revTPSS predicts that Mo<sub>3</sub>Sb<sub>2</sub> (R-3m, No. 166) (P = 3 GPa) has a V/N of 18.7 Å³ per atom. DFT (PBEsol) predicts that AlGa<sub>2</sub>P<sub>2</sub>Sb (Imm2, No. 44) (biaxial ε<sub>∥</sub> = -2.25%, (001) plane) has a strain energy per atom of 8.645 meV atom⁻¹ and an average in-plane stress (σ<sub>xx</sub> + σ<sub>yy</sub>)/2 (tensile > 0) of -2.773 GPa. AM05 gives AlBiO<sub>2</sub>Te (I4mm, No. 107) an average DOS within approximately ±0.2 eV of the Fermi level of 0.088 states/eV per atom. r2SCAN+rVV10 gives rock-salt YBi (Fm-3m) an incompressibility of 61 GPa. r2SCAN meta-GGA gives Au<sub>3</sub>Pd (I4/mmm, No. 139) (uniaxially strained by +0.75% along [001]) an average DOS within approximately ±0.2 eV of the Fermi level of 0.303 states/eV per atom, a Fermi velocity averaged over the Fermi surface of 9.705 10⁵ m/s, a strain energy per atom of 0.112 meV atom⁻¹ and a uniaxial stress σ (positive in tension) of 0.269 GPa. PET-OMat-S (machine-learned potential) predicts that TiHf2CN2 (P-3m1) has a V/N of 11.3 Å³ per atom. PET-OMAD-S (machine-learned potential) predicts that MoW<sub>2</sub>Si<sub>6</sub> (C222, No. 21) (biaxial ε<sub>∥</sub> = -1%, (001) plane) has a V/N of 13.1 Å³ per atom. DFT-LDA gives ordered Ga<sub>0.5</sub>In<sub>0.5</sub>Sb (P3m1, No. 156) (biaxially strained by +2% in the (0001) plane, cell otherwise fixed) an average DOS within approximately ±0.2 eV of the Fermi level of 0.039 states/eV per atom and an average in-plane stress (σ<sub>xx</sub> + σ<sub>yy</sub>)/2 (tensile > 0) of 2.174 GPa. LDA (VWN) predicts that SnCoCu<sub>2</sub> (Fm-3m, No. 225) (P = 8 GPa) has a computed band gap E<sub>g</sub> of 0.00 eV. DFT (PBEsol) gives ordered Sc<sub>0.8</sub>Ga<sub>0.2</sub>N (R-3m, No. 166) (with the lattice vectors of Sc<sub>4</sub>InN<sub>5</sub>) a conduction-band effective mass of 0.31 m0. PET-MAD-S 1.6+D3(BJ) (machine-learned potential) gives NaBiO2 (P4mm) (at 7.5 GPa) a V/N of 13.1 Å³ per atom. In the lab, NaBiO2 (C2/c) at ambient pressure shows a volume of 15.60 Å³/atom (diffraction). HSE06 hybrid DFT predicts that Sn<sub>2</sub>HfBaO<sub>7</sub> (Imma, No. 74) (with the lattice vectors of BaHfTi<sub>2</sub>O<sub>7</sub>) has a computed band gap E<sub>g</sub> of 4.38 eV. SevenNet-0+D3(BJ) (machine-learned potential) gives NbAlO<sub>4</sub> (P-4m2, No. 115) a lowest zone-center optical phonon frequency (negative if imaginary) of -112.7 1/cm. MACE-MPA-0 (machine-learned potential) gives SnSiO4 (P-3m1) a V/N of 22.3 Å³ per atom. r2SCAN meta-GGA gives K<sub>6</sub>Si<sub>2</sub>O<sub>7</sub> (P2<sub>1</sub>/c, No. 14) (P = 8 GPa) a V/N of 15.0 Å³ per atom. Experimentally, K6Si2O7 (P21/c) at ambient pressure has a volume of 17.05 Å³/atom (diffraction). WC predicts that an atomically thin sheet of TaAsCl (uniaxial strain ε<sub>xx</sub> = +1.6%, x ∥ shortest lattice vector) has a computed band gap E<sub>g</sub> of 0.00 eV.